{"compound": "Al3In2As5", "space_group": "R3m, no. 160", "method": "PET-MAD-S 1.6+D3(BJ) (machine-learned potential)", "shear modulus (Hill average) [GPa]": 33.02, "Young's modulus (Hill average) [GPa]": 84.67, "elastic constant C11 [GPa]": 114.1, "elastic constant C12 [GPa]": 42.81, "elastic constant C13 [GPa]": 35.15, "elastic constant C33 [GPa]": 129.0}
{"compound": "SnCdMgSiO6", "space_group": "R3, no. 146", "system": "neutral Cd-on-Sn antisite defect (Cd(Sn)), 70-atom cell", "method": "DFT-PBEsol", "calculated widest gap near the Fermi level [eV]": 2.064, "calculated gap between filled and empty levels [eV]": 0.282}
{"compound": "Si3CGe2", "space_group": "P3m1", "system": "(11-20) surface, 7.3 Å film", "method": "DFT (LDA)", "remark": "doubtful: it includes the strain energy of another functional's geometry", "surface energy [J/m²]": 0.8}
{"compound": "B1 lead telluride", "method": "revTPSS", "calculated widest gap near the Fermi level [eV]": 0.771, "calculated gap between filled and empty levels [eV]": 0.771, "measured": "band gap = 0.29 eV (bulk)"}
{"compound": "TiZrBa2O6", "space_group": "P4/mmm, no. 123", "method": "hybrid DFT (HSE06)", "calculated band gap [eV]": 3.8, "measured": "TiZrBa2O6 (alloy, Pm-3m): band gap = 3.3 eV (diffuse reflectance)"}
{"compound": "BiSr2Cs5Sb2(100) slab", "space_group": "I4mm, no. 107", "system": "12.0 Å film", "method": "hybrid DFT (HSE06)", "ionization potential [eV]": 2.3}
{"compound": "orthorhombic barium cerate", "space_group": "Pnma, no. 62", "method": "DFT (r2SCAN)", "volume [Å³ per atom]": 17, "measured": "volume = 17.02 Å³/atom (298 K, diffraction)"}
{"compound": "Sn3Ge3N8", "space_group": "P-6, no. 174", "system": "neutral N monovacancy (V(N)) (next to 2 Ge and 1 Sn), 28-atom cell, from the pure elements", "method": "PET-OMAD-S (machine-learned potential)", "defect formation energy [eV]": 1.6}
{"compound": "ZrHf2S5Se", "space_group": "P3m1, no. 156", "system": "Cl at the S position (Cl(S)) (site 4 of 5), 1 in 20", "method": "hybrid DFT (HSE06)", "calculated widest gap near the Fermi level [eV]": 1.065, "calculated gap between filled and empty levels [eV]": 0.000}
{"compound": "NbTaHf2C4(010) slab", "space_group": "C2/m, no. 12", "system": "6.4 Å film", "method": "DFT (r2SCAN)", "density of states within about 0.2 eV of the Fermi level [states/eV per atom]": 0.363}
{"compound": "InBiH6", "space_group": "P4/mmm, no. 123", "system": "neutral interstitial Li (Li(i)), 32-atom cell, from the pure elements", "method": "DFT (LDA)", "remark": "doubtful: it includes the strain energy of another functional's geometry", "defect formation energy [eV]": -0.9}
{"compound": "PdNa2C2", "space_group": "P-3m1, no. 164", "system": "B at the C position (B(C)), under -2% of biaxial strain in the (0001) plane (on the ordered crystal's own axes), 1 in 12", "method": "DFT-PBEsol", "net spin moment of the cell [μB]": 0.999, "largest spin moment on one atom [μB]": 0.243}